First-principles data

| Formula | Space group | Case | Theory | Remark | Result | observed |
|---|---|---|---|---|---|---|
| GeSi2O6 | C222 | - | HSE06@PBE | - | theoretical band gap 6.6 eV | - |
| titanium(IV) sulfide | - | freestanding sheet | DFT-r2SCAN | - | theoretical direct band gap 0.654 eV | - |
| ordered Sc0.5In0.5N | No. 123 | uniaxial [001] strain of -0.75% | WC | - | effective mass of electrons 0.12 mₑ | - |
| Ga2AlN3 | No. 164 | constrained to the Sc2AlN3 lattice | DFT-PBE | - | average nearest-neighbor distance ⟨d_NN⟩ 2.177 Å; average nearest-neighbor distance at the 6-coordinate Ga site 2.212 Å | - |
| TaNb2N3 | P-6m2 | +1.5% biaxial strain in the (0001) plane | DFT-r2SCAN | - | near-Fermi-level density of states (DOS, window half-width ≈ 0.2 eV) 0.070 states/eV per atom; strain-induced change in total energy 11.64 meV/atom; mean in-plane stress σ_∥ (positive = tensile) 11.19 GPa | - |
| TiSiC2 | P63mc | - | DFT (LDA) | - | mean atomic volume 11 Å3/atom | - |
| TiMoCo | Ima2 | -1.2% biaxial strain in the (100) plane | r2SCAN+rVV10 | - | near-Fermi-level density of states (DOS, window half-width ≈ 0.2 eV) 0.954 states/eV per atom; strain-induced change in total energy 5.067 meV/atom; mean in-plane stress σ_∥ (positive = tensile) -4.912 GPa | - |
| WO3 | Pm-3m | +1.5% biaxial strain in the (110) plane | DFT-r2SCAN | without LO-TO splitting | highest-frequency Γ mode without LO–TO splitting 591 cm-1 | - |
| RuCoSi4 | R-3m | - | DFT-PBE | - | near-Fermi-level density of states (DOS, window half-width ≈ 0.2 eV) 0.358 states/eV per atom | - |
| SnBi2Sb2Te7 | No. 156 | (0001) in-plane biaxial strain of +2.4% | rev-vdW-DF2 | - | strain-induced change in total energy 7.223 meV/atom; mean in-plane stress σ_∥ (positive = tensile) 1.414 GPa | - |
| calcium nitride bromide | No. 166 | (0001) in-plane biaxial strain of +2.25% | DFT-PBE | - | theoretical band gap 2.4 eV | - |
| TaNbSe5 | No. 25 | - | DFT-PBE | doubtful: it relaxed to a cell whose proportions differ from the given one's by over 8% | theoretical band gap 0.5 eV | - |
| AgCu2Co2 | R3m | - | EAM (force field) | without LO-TO splitting | highest-frequency Γ mode without LO–TO splitting 274 cm-1 | - |
| ordered W0.25Mo0.75S2 | No. 187 | - | GFN1-xTB (tight binding) | doubtful: it relaxed to a cell whose proportions differ from the given one's by over 8% | effective mass of electrons 0.90 mₑ | - |
| InGaSeTe | Ima2 | -2.4% biaxial strain in the (001) plane | DFT-PBEsol | - | mean atomic volume 26 Å3/atom | - |
| zinc-blende AlAs | F-43m | -2% biaxial strain in the (001) plane | DFT-PBE | without LO-TO splitting | highest-frequency Γ mode without LO–TO splitting 357 cm-1 | unstrained AlAs (zinc blende, F-43m): highest zone-centre phonon = 363 cm⁻¹ (Raman) |
| SnSb2O6 | No. 146 | - | PBE+D3(BJ) | - | stiffness matrix element C13 7.22 GPa; stiffness matrix element C33 137.0 GPa; stiffness matrix element C44 25.26 GPa; Poisson's ratio (Hill) 0.336; v_L (polycrystal) 3.525 km/s; transverse wave speed c_T in a polycrystalline solid 1.750 km/s | - |
| tungsten dinitride | No. 194 | uniaxial [0001] strain of -1.2% | DFT-PBE | - | a 2.944 Å; c-axis lattice parameter 7.701 Å; ρ 12.17 g/cc; average nearest-neighbor distance ⟨d_NN⟩ 1.630 Å; shortest W–neighbor distance in the first coordination shell 2.096 Å; d_max from W to its first coordination shell 2.096 Å | unstrained WN2 (phase not stated): density = 7.7 g/cm³ (298 K) |
| YScSi2O7 | No. 5 | - | rSCAN | - | mean atomic volume 12 Å3/atom | - |
| MnFe6Pt | No. 123 | uniaxial [110] strain of -0.5% | DFT-PBEsol | - | net magnetic moment μ 2.1 μ_B/atom | - |
| TiNb | No. 221 | - | DFT-PBEsol | - | near-Fermi-level density of states (DOS, window half-width ≈ 0.4 eV) 1.746 states/eV per atom; total energy with respect to the Cmmm-ordered phase 40.85 meV/atom | - |
| ZrTaTi2Si4 | No. 47 | - | DFT-PBEsol | - | heat of formation -0.5 eV atom⁻¹ | - |
| Ca2TaO4 | No. 64 | constrained to the Ca2RuO4 lattice | DFT-r2SCAN | - | average nearest-neighbor distance ⟨d_NN⟩ 2.065 Å; average nearest-neighbor distance at the 6-coordinate Ta site 1.994 Å | - |
| B2NP | No. 187 | - | SevenNet-l3i5+D3(BJ) (machine-learned potential) | doubtful: it relaxed to a cell whose proportions differ from the given one's by over 8% | compression modulus 91 GPa | - |